- CsLi3O2 (space group P-3m1): r2SCAN calculated E_gap 2.54 eV
- epsilon-tungsten semicarbide: r2SCAN ρ_calc 16.86 g/cm^3, energy above the convex hull of competing phases 127 meV atom⁻¹, cohesive energy per atom 7.84 eV atom⁻¹, DOS(E_F) 0.54 per eV per atom; vs observed: W2C (hexagonal): density 17.3 g/cm³ (theoretical (fully dense), approximate), cohesive energy 8.44 eV per atom (atomization energy from thermochemical data at 298 K)
- CuPO4 (space group C2/c): r2SCAN+rVV10 ΔE_f -1.62 eV atom⁻¹
- CuInSe2 with 10^17.2 zinc dopant atoms per cubic centimetre, synthesized at 600 °C with the anion share set to 0.4 and the copper share to 0.8: VASP (PBEsol with hybrid band edges) (remark: in holes, at the solubility limit) log10 of the doping limit per cubic centimeter 3.535
- Ba2HfTiO6 (space group Fm-3m): r2SCAN ΔE_f -3.53 eV atom⁻¹
- CsCuO (space group Cmcm): r2SCAN+rVV10 net magnetization 0.00 μB/atom
- yttrium gallium garnet (Y3Ga5O12): r2SCAN ρ_calc 5.79 g/cm^3, energy above the convex hull of competing phases -49 meV atom⁻¹, cohesive energy per atom 5.85 eV atom⁻¹; vs observed: density 5.79 g/cm³ (single crystal)
- Pb2(BO3)Br (space group P321): r2SCAN+rVV10 net magnetization 0.00 μB/atom
- As4TeSe5 (space group P21): HSE06 calculated minimum direct energy gap 2.06 eV
- BiHg2Zr4N3 (space group P-3m1): r2SCAN ΔE_f -1.18 eV atom⁻¹
- AcCuSi (space group P-6m2): r2SCAN net magnetization 0.00 μB/atom
- GaN: the GaN(10−10) surface with 1 Mg and 1 O added, structure 4d61fc: our DFT code (PBEsol) energy relative to the starting structure 0.57 eV
- HfO2: polar orthorhombic HfO2 with 1 N, 1 Zr and 1 H added, and 1 Hf and 1 O removed, structure 33f8da: our DFT code (PBEsol) energy relative to the starting structure 0.35 eV
- Cs2Ag2ZrTe4 (space group C222): r2SCAN+rVV10 energy above the convex hull of competing phases -42 meV atom⁻¹
- HfIrPt (100) surface (space group Pnma): r2SCAN surface energy γ 2.25 J/m²
- Sr2ZnF6 (space group Ccce): r2SCAN+U, scaled to measurement Mn²⁺ emission energy (r2SCAN+U) 2.21 eV
- Ba2ZnCl6 (space group P21): r2SCAN ΔE_f -2.41 eV atom⁻¹
- BaAlO(BO3) (space group C2/c): G0W0 from r2SCAN quasi-particle gap from single-shot GW 7.67 eV
- IrSeI (space group P6_3mc): vdW-DF3-opt2 ρ_calc 9.01 g/cm^3, energy above the convex hull of competing phases 114 meV atom⁻¹
- 10^19.39 cm⁻³ Zn-doped InAs from growth at 900 °C and anion share 1: VASP (PBEsol with hybrid band edges) log₁₀ of the valence-band hole concentration in cm⁻³ 19.27, log10 of the compensating charge density in e/cm³ 18.73, base-10 logarithm of the equilibrium solubility in cm⁻³ 20.21, thermodynamic supersaturation -0.229 eV
- Zr2Ta3Si4 (space group P21/c), (100) surface: r2SCAN+rVV10 work function φ 4.73 eV
- SnSe, doped with 10^18.25 cm⁻³ Na, grown at 320 °C with anion share 1: our DFT code (r2SCAN) log₁₀ of the valence-band hole concentration in cm⁻³ 19.45, thermal ionisation energy of the acceptor 0.00104 eV, thermodynamic supersaturation -0.295 eV
- K2ZrO3 (potassium zirconate) (space group P6_3/mcm), (11-22) slab: r2SCAN ionization potential (IP) 4.63 eV
- Ag(100)|MgO|NiO|ZnO at +0.3% strain: our DFT code (PBE) E_vac − E_F 3.57 eV, ordering energy 211 meV, ideal work of separation 0.407 J/m²
- Nb3F7 (space group P-6): HSE06 HSE06 band gap 1.40 eV
- Rh2HfGe (space group I4/mmm): r2SCAN volume 15.3 Å³ per atom
- TiS (titanium(II) sulfide) (space group P6_3/mmc): PBE volume 14.9 Å³ per atom; vs observed: volume 15.18 Å³/atom (diffraction)
- (Me2N)2GeH2 (T = 120 °C): B3LYP-D3(BJ) energies with OrbMol vibrations in transition-state theory log10 selectivity towards oxide 8.22
- In2GaAs3 (space group I-4m2): HSE06+D3 volume 25.5 Å³ per atom
- ordered GeTe0.5Se0.5S (space group P1): r2SCAN+rVV10 ρ_calc 4.21 g/cm^3, energy above the convex hull of competing phases 21 meV atom⁻¹, cohesive energy per atom 3.51 eV atom⁻¹
- Y3Al4C5 (space group P3m1): r2SCAN ρ_calc 4.22 g/cm^3, cohesive energy per atom 5.75 eV atom⁻¹, DOS(E_F) 0.227 per eV per atom
- langbeinite-type K2Mg2Be3F12: r2SCAN ΔE_f -3.57 eV atom⁻¹